Computed values

[MACE-MPA-0 (machine-learned potential)] SnP (P3̄m1) (remark: doubtful: it relaxed to a cell whose proportions differ from the given one's by over 8%): enthalpy of formation = 0.0 eV atom⁻¹
[PBE+D4] SrCaSbI (P4/mmm), (1 1 0) surface plane, 13.2 Å thick film: specific surface energy = 0.4 J/m^2
[PBE+D3(BJ)] ordered Hf₀.₅Zr₀.₅S₁.₂₅Se₀.₇₅ (Cm), sheet, 2-layer stack: cleavage energy E_cl = 0.4 J/m^2
[DFT (PBEsol)] Zr₄CN₃ (R3̄m): density of states N(E) averaged over approximately E_F ± 0.4 eV = 0.290 states/eV per atom
[HSE06+D3(BJ)] BaMg2Sb2 (P-3m1), (10-11) surface, 14.9 Å film: IP = 5.0 eV
[DFT (PBE)] beta-tin-type InSb, (1 0 0) surface plane, 14.9 Å thick film: ⟨d_NN⟩ = 3.046 Å, film thickness (nucleus to nucleus) = 12.30 Å, closest atom–atom distance = 3.021 Å
[DFT (PBE)] TiWCP (P6̄m2), oxygen dopant on a phosphorus site (O_{P}) (next to 6 Ti), substituted fraction x = 1/8: cell parameter a = 3.181 Å, cell parameter along the c axis = 11.28 Å, mean distance between the dopant and its 6 nearest neighbours = 2.410 Å, ΔV_atom/V_atom = -1.663 %
[PBEsol+D3(BJ)] ordered Cd₀.₅Hg₀.₅Se₀.₅Te₀.₅ (P3m1), (112̄0) surface plane, 6.8 Å thick film: electron affinity (EA) = 3.9 eV
[DFT (PBEsol)] rutile VO2 (P42/mnm), (001) surface, 7.0 Å film: specific surface energy = 1.4 J/m^2
[MACE-MPA-0 (machine-learned potential)] ordered Mg₀.₅Cd₀.₅ZnSiO₄ (C2/m): enthalpy of formation = -2.2 eV atom⁻¹
[r2SCAN+D3(BJ)] Ba₃Al₃SiGe₂ (R32): density of states N(E) averaged over approximately E_F ± 0.2 eV = 0.487 states/eV per atom
[r2SCAN+D3(BJ)] Nb₂Mo₄IrPt (Pm), neutral niobium-site vacancy (V_{Nb}) (site 1 of 2), 32-atom supercell, referenced to the pure elements (remark: doubtful: it includes the strain energy of another functional's geometry): E_form = 3.3 eV
[DFT-LDA] alpha-quartz GeO₂, (0001) surface plane, 9.6 Å thick film: IP = 8.4 eV
[GFN1-xTB (tight binding)] B3N2P (P3m1), O substituting for N (site 1 of 2), 12.5% O: density of states N(E) averaged over approximately E_F ± 0.4 eV = 0.054 states/eV per atom
[DFT (PBE)] Cs₂ZrPAs (Immm), (1 0 0) surface plane, 7.8 Å thick film: density of states N(E) averaged over approximately E_F ± 0.2 eV = 1.035 states/eV per atom
[PBE+D3] ordered Mg₀.₂₅Cd₀.₂₅Zn₀.₅O (P3m1), (112̄0) surface plane, 5.0 Å thick film (remark: doubtful: it includes the strain energy of another functional's geometry): specific surface energy = 1.4 J/m^2
[r2SCAN meta-GGA] D022 TiAl₃ (I4/mmm), neutral titanium-site vacancy (V_{Ti}), 36 atoms/cell: density of states N(E) averaged over approximately E_F ± 0.4 eV = 0.418 states/eV per atom
[rev-vdW-DF2] ordered Sn₀.₇₅Si₀.₂₅S₂, neutral sulfur-site vacancy (V_{S}) (site 2 of 3) in a sheet, 24-atom supercell, referenced to the pure elements (remark: doubtful: it includes the strain energy of another functional's geometry): E_form = 1.3 eV
[PBE+D3(BJ)] NaSbSeTe (Pmn2₁) (remark: doubtful: the gap is so narrow that the bands may be inverted): m_e* = 0.10 mₑ
[HSE06@PBE] In₂GaP₃ (Imm2), (1 0 0) surface plane, 8.0 Å thick film: theoretical min. direct gap = 2.061 eV
[r2SCAN meta-GGA] Ti4CN3 (C2/m): density of states N(E) averaged over approximately E_F ± 0.2 eV = 0.354 states/eV per atom
[WC] Hg3ZnSe2Te2 (Cm), (010) surface, 4.4 Å film: electron affinity (EA) = 3.4 eV
[MS2] 4H-Ag, (0001) surface plane, 11.8 Å thick film: WF = 4.6 eV [measured: Ag (fcc, Fm-3m): work function = 4.3 eV]
[PET-OMAD-S+D3(BJ) (machine-learned potential)] ordered GaTe₀.₅Se₀.₅ (P6̄m2): cell volume per atom = 25 Å³ per atom
[r2SCAN meta-GGA] tetragonal SrC₂ (I4/mmm): cell volume per atom = 19 Å³ per atom [measured: volume = 19.09 Å³/atom (diffraction)]
[PET-MAD-S 1.6 (machine-learned potential)] HfSiC₂ (R3m) (remark: without LO-TO splitting): highest optical phonon frequency at Γ = 808 cm⁻¹
[PBE0@PBE] TaNbO₅ (Cm), (0 1 0) surface plane, 5.8 Å thick film: theoretical min. direct gap = 5.260 eV
[DFT (PBEsol)] CaGa₄O₇ (C2/c), neutral oxygen-site vacancy (V_{O}) (site 4 of 4), 24-atom supercell, referenced to the pure elements (remark: doubtful: it includes the strain energy of another functional's geometry): E_form = 4.6 eV
[DFT (PBE)] HfZrO4 (P21): cell volume per atom = 12 Å³ per atom
[r2SCAN meta-GGA] ScZnInO₄ (R3m), neutral oxygen self-interstitial (Oᵢ), 28-atom supercell at +3% (0001) epitaxial strain: theoretical maximum gap around the Fermi energy = 2.019 eV, theoretical HOMO-LUMO energy gap ΔE_HL = 2.019 eV
[DFT (PBEsol)] AuGaAl (P4mm), (110) surface, 12.9 Å film: WF = 4.7 eV
[r2SCAN meta-GGA] BaSr3Zr2O8 (Amm2): cell volume per atom = 16 Å³ per atom